Calculated properties

1. RbReCl6 [R-3], -0.5% biaxial strain in the (10-10) plane: SevenNet-0 (machine-learned potential) volume 30.2 Å³/atom
2. Rh2Zr3Cd [Fmmm]: PBEsol density of states within about 0.2 eV of the Fermi level 0.875 states/eV per atom, shear modulus (Hill average) 37.05 GPa, Young's modulus (Hill average) 101.2 GPa, Poisson's ratio (Hill average) 0.366, longitudinal speed of sound in a polycrystal 4.727 km/s, transverse speed of sound in a polycrystal 2.171 km/s
3. TiPt2S3Se3 [P3m1], -4.5% biaxial strain in the (0001) plane: r2SCAN+D3(BJ) (remark: without LO-TO splitting) highest zone-center phonon 383 cm-1
4. ScCu3 [P63/mmc], on the lattice of ScRh3: HSE06 density of states within about 0.2 eV of the Fermi level 0.470 states/eV per atom
5. Pb7S5Se2 [R3m]: HISS calculated band gap 1.62 eV
6. tetradymite (Bi2Te2S) [R-3m], +3.38% shear strain between [1-100] and [0001]: r2SCAN+rVV10 lowest optical phonon at the zone centre (negative if imaginary) 34.92 cm⁻¹
7. α-HgS: r2SCAN+D4 volume 24.5 Å³/atom [experiment: volume 23.55 Å³/atom (diffraction)]
8. C2BiO3 [C2/m], -2.4% biaxial (100) strain at constant perpendicular cell length: evGW@r2SCAN calculated band gap 4.38 eV
9. RbAgS [P-6m2]: PBEsol (remark: doubtful: the gap is so narrow that the bands may be inverted) electron effective mass 0.07 m_e
10. MnOsSi4 [P4/mmm]: HSE06 density of states within about 0.2 eV of the Fermi level 0.230 states/eV per atom, shear modulus (Hill average) 145.1 GPa, Young's modulus (Hill average) 352.6 GPa, elastic constant C11 408.7 GPa, elastic constant C12 89.80 GPa, elastic constant C13 94.28 GPa
11. Cu2ZnSiS4 [Pmn21], at 10 GPa: HSE06 calculated band gap 3.08 eV [experiment: Cu2ZnSiS4 (orthorhombic, wurtzite-derived, Pmn21) at ambient pressure: band gap 3.25 eV]
12. MgBe2Se2S [Cc]: r2SCAN volume 18.9 Å³/atom
13. HgCd2Zn3Te6 [P3m1]: r2SCAN hole mass (harmonic mean over directions) 0.211 m_e
14. YAuOS [Cmme]: r2SCAN calculated smallest direct gap 0.789 eV
15. Al2Si2O7 [C2/m]: SevenNet-l3i5 (machine-learned potential) lowest optical phonon at the zone centre (negative if imaginary) 68.21 cm⁻¹
16. Y6Pd2LiHg3 [I4mm]: LDA density of states within about 0.4 eV of the Fermi level 0.768 states/eV per atom